Task: estimate the PBEsol result for Ti4Rh2Pt2CuAg3Al4 (I-42m).
Answer: atomic volume 15 Å3/atom

Q: What does HSE06 give for Pt2Pd3Mn (#5) (remark: not the ground state)?
A: The atomic volume is 15 Å3/atom.

Q: What does PET-MAD-S 1.6 (machine-learned potential) give for ZnIn2N (#63)?
A: The atomic volume is 17 Å3/atom.

Task: estimate the MACE-MPA-0 (machine-learned potential) result for InB2NSb2 (#8).
Answer: atomic volume 18 Å3/atom

Q: What does MACE-MPA-0 (machine-learned potential) give for HfZrIr3W (R3m)?
A: The atomic volume is 17 Å3/atom.

Q: What does PBEsol give for MgAg8In2 (C2/m)?
A: The atomic volume is 18 Å3/atom.

Q: What does PET-MAD-S 1.6 (machine-learned potential) give for Pb2NaRbSb2 (#8)?
A: The atomic volume is 37 Å3/atom.

Task: estimate the PBEsol result for La2Pd2SiAs (P-6m2).
Answer: atomic volume 22 Å3/atom

Q: What does PBEsol give for Co2Fe (I4/mcm)?
A: The atomic volume is 11 Å3/atom.

Task: estimate the r2SCAN result for Pt2TaSi3 (#26).
Answer: atomic volume 15 Å3/atom

Q: What does r2SCAN give for Sn3ZnPd4La4 (#6)?
A: The atomic volume is 24 Å3/atom.

Task: estimate the PBEsol result for Sn2Ni (#62).
Answer: atomic volume 20 Å3/atom

Task: estimate the r2SCAN+D3(BJ) result for TaHf2TiSe8 (#12).
Answer: atomic volume 23 Å3/atom

Task: estimate the PBEsol+D3(BJ) result for KCsS2 (#44).
Answer: atomic volume 34 Å3/atom

Q: What does r2SCAN give for SrIr (Pnma)?
A: The atomic volume is 28 Å3/atom.

Task: estimate the PBEsol result for BaSr4Ca (Amm2).
Answer: atomic volume 51 Å3/atom

Q: What does PBEsol give for Co6TiZr2P6 (#69) (remark: doubtful: it relaxed to a cell whose proportions differ from the given one's by over 8%)?
A: The atomic volume is 12 Å3/atom.

Task: estimate the HSE06 result for PdTa5 (#2).
Answer: atomic volume 18 Å3/atom

Task: estimate the HSE06 result for TiGeO4 (#88).
Answer: atomic volume 9 Å3/atom

Task: estimate the PET-MAD-S 1.6 (machine-learned potential) result for Cd2Cu4SiGeSe4Te4 (#1).
Answer: atomic volume 25 Å3/atom

Q: What does HSE06 give for TeO2 (#43)?
A: The atomic volume is 16 Å3/atom.
Experiment gives TeO2 (P41212) a volume of 14.70 Å³/atom (diffraction).

Q: What does HSE06 give for SnMg2Cs4Si (#38)?
A: The atomic volume is 45 Å3/atom.

Q: What does HSE06 give for Ga2Li2Se3S (#5)?
A: The atomic volume is 23 Å3/atom.

Task: estimate the PBEsol result for Sn2GaIn9 (#47).
Answer: atomic volume 25 Å3/atom

Q: What does PBEsol give for GaAl2La3Ca6N3 (#12)?
A: The atomic volume is 23 Å3/atom.

Task: estimate the r2SCAN result for Ti3Rh4In (C2/m).
Answer: atomic volume 15 Å3/atom

Q: What does r2SCAN give for AlInS2 (#2)?
A: The atomic volume is 25 Å3/atom.

Task: estimate the vdW-DF3-opt1 result for K3H2Cl (#164).
Answer: atomic volume 24 Å3/atom

Task: estimate the r2SCAN result for Al2Cu4Ni (#8).
Answer: atomic volume 12 Å3/atom

Q: What does EAM (force field) give for Pt3Co3WTi (#115)?
A: The atomic volume is 14 Å3/atom.

Task: estimate the r2SCAN+rVV10 result for Ba4PdCuZn2 (P-6m2).
Answer: atomic volume 37 Å3/atom

Task: estimate the PBEsol+D3 result for Ga2TeSe (Pnma).
Answer: atomic volume 27 Å3/atom